DFT results

We ran DFT (PBEsol) on Ga2AlSb2As (space group Imm2) and found that its longitudinal speed of sound in a polycrystal is 4.523 km/s, its transverse speed of sound in a polycrystal is 2.588 km/s and its elastic Debye temperature is 287.0 K. When half-Heusler TiNiSn (space group F-43m) is calculated with DFT (PBEsol), the Poisson's ratio (Hill average) is 0.273, the longitudinal speed of sound in a polycrystal is 5.655 km/s, the transverse speed of sound in a polycrystal is 3.160 km/s and the elastic Debye temperature is 408.5 K. Experimentally, it has a Poisson's ratio of 0.271 (half-Heusler, polycrystal, RUS) and a Debye temperature of 417 K (calorimetric, low-temperature specific heat). When ordered BeZn2Se2S0.5Te0.5 (space group P1) is calculated with DFT (PBEsol), the volume is 20.8 Å³/atom. We ran vdW-DF-C09 on wurtzite CdS (+2% uniaxial deformation along [11-20], cell otherwise fixed) and found that its calculated band gap is 1.15 eV. Experiment gives unstrained CdS (greenockite, P63mc) a band gap of 2.4 eV. When phenacite-type Ge3N4 is calculated with r2SCAN meta-GGA, the lattice constant a is 8.044 Å, the lattice constant c is 3.080 Å, the density is 5.271 g/cm³, the mean distance to the nearest neighbour is 1.834 Å, the shortest distance from N to its first shell of neighbours is 1.832 Å and the longest distance from N to its first shell of neighbours is 1.844 Å. Measurements on it find a = 8.038, c = 3.074 Å (β). Measurements on Ge3N4 (rhombohedral, R-3) find a density of 5.25 g/cm³ (pycnometry). We ran HSE06 hybrid DFT on In2BiSbS6 (space group Pmn2_1) and found that its calculated band gap is 2.07 eV. When Ti3Mo3Ge2Si (space group P-62m) is calculated with DFT-LDA, the formation energy is -0.57 eV/atom. We ran DFT (PBEsol) on BeHF (space group I2_12_12_1) (-1% equibiaxial strain in (100)) (remark: without LO-TO splitting) and found that its highest zone-center phonon frequency is 2017 cm-1. We ran r2SCAN meta-GGA on CuHg2BS4 (space group I-4) and found that its shear modulus (Hill average) is 29.82 GPa, its Young's modulus (Hill average) is 79.66 GPa, its elastic constant C11 is 113.4 GPa, its elastic constant C12 is 68.96 GPa and its elastic constant C13 is 67.46 GPa. When HfSn3O8 (space group P-4m2) is calculated with optB88-vdW, the volume is 14.3 Å³/atom. We ran non-SCC DFTB (tight binding) on 4H-SiC (space group P63mc) (+3% shear strain between [0001] and [1-100]) and found that its energy relative to the unstrained cell is 4.929 meV/atom and its shear stress is 4.982 GPa. When MoSnPb (space group Ima2) is calculated with r²SCAN+SOC, the calculated band gap is 0.00 eV. When TaRu3 (space group I4/mmm) (on the lattice of WRu3) is calculated with optB86b-vdW, the density of states within about 0.2 eV of the Fermi level is 1.004 states/eV per atom and the mean Fermi velocity is 4.626 10⁵ m/s. When ordered InAs0.25P0.25Sb0.5 (space group Cm) (shear strain of +1.2% between the [010] and [100] directions) is calculated with r²SCAN0, the calculated band gap is 1.23 eV. We ran r²SCAN+rVV10 on La2Cu (space group I4/mcm) and found that its volume is 28.0 Å³/atom. When ZrTi2CuIn2 (space group I4/mmm) is calculated with AM05, the density of states within about 0.4 eV of the Fermi level is 0.989 states/eV per atom. When MoRu2Ni (space group P4/mmm) is calculated with HSE03, the calculated band gap is 0.00 eV. When ordered Hf0.5Zr0.5O2 (space group I-4m2) (-1.5% equibiaxial strain in (001)) is calculated with r2SCAN meta-GGA, the strain normal to the (001) plane is 1.953 %. When BiAg2GaS4 (space group I-4) is calculated with DFT (PBEsol) (remark: doubtful), the mean electron effective mass is 0.51 m_e. When L12 Ni3Fe (-2% axial strain in the [110] direction) is calculated with SevenNet-0 (machine-learned potential), the energy relative to the unstrained cell is 2.134 meV/atom and the uniaxial stress, positive in tension is -3.301 GPa. When LaAuS2 (space group P21/m) (+3.6% uniaxial strain along [100]) is calculated with DFT (PBEsol), the lowest optical phonon at the zone centre (negative if imaginary) is 12.17 cm⁻¹, the mean electronic relative permittivity is 6.324 and the long-wavelength refractive index (mean over directions) is 2.515. When A15 Fe (space group Pm-3n) (+2.4% biaxial strain in (001), no Poisson relaxation) is calculated with r2SCAN meta-GGA, the net magnetic moment is 2.73 μB/atom. In experiments on unstrained Fe (phase not stated), the saturation moment per atom is 2.22 μB (bulk crystalline). When ordered TiPtGe0.5Si0.5 (space group P-4m2) is calculated with SevenNet-l3i5 (machine-learned potential), the formation energy is -0.92 eV/atom. We ran r²SCAN+rVV10 on Cd2SO (space group P-4m2) (remark: doubtful: it includes the strain energy of another functional's geometry) and found that its energy of mixing from CdS and CdO in the F-43m structure is 53.60 meV/atom. We ran DFT (PBEsol) on HfNiGe (space group P6_3mc) and found that its elastic constant C33 is 245.2 GPa, its elastic constant C44 is 107.0 GPa, its Drude plasma energy (mean over directions) is 2.007 eV, its Drude plasma energy (in the basal plane) is 2.203 eV, its Drude plasma energy (along c) is 1.542 eV and its resistivity times mean free path, ρλ (mean over directions) is 41.69 10⁻¹⁶ Ω m². We ran PET-OMat-S (machine-learned potential) on Ti3ZnC (space group Pm-3m) (remark: without LO-TO splitting) and found that its highest zone-center phonon frequency is 698 cm-1. When PbO2 (space group C2/m) (12 GPa) is calculated with HSE06 hybrid DFT, the density of states within about 0.2 eV of the Fermi level is 0.102 states/eV per atom. We ran HSE06 hybrid DFT on Mo7Ir (space group Pm-3) (remark: doubtful) and found that its density of states within about 0.2 eV of the Fermi level is 0.776 states/eV per atom. We ran r²SCAN+D3(BJ) on HfSnS2Se2 (space group Cm) (-4.5% axial strain in the [001] direction) and found that its lattice constant a is 13.60 Å, its lattice constant b is 3.754 Å, its lattice constant c is 6.224 Å, its density is 5.989 g/cm³, its mean distance to the nearest neighbour is 2.569 Å and its longest distance from Sn to its first shell of neighbours is 2.657 Å. We ran HSE06 hybrid DFT on KNaTeBr6 (space group P312) (+1% axial strain in the [11-20] direction) and found that its calculated smallest direct gap is 3.310 eV. We ran HSE06+D3(BJ) on Hf3Se2Te4 (space group P-3m1) and found that its formation energy is -1.16 eV/atom. We ran HISS on rock-salt TiC (+1% axial strain in the [111] direction) and found that its lowest optical phonon at the zone centre (negative if imaginary) is 517.1 cm⁻¹.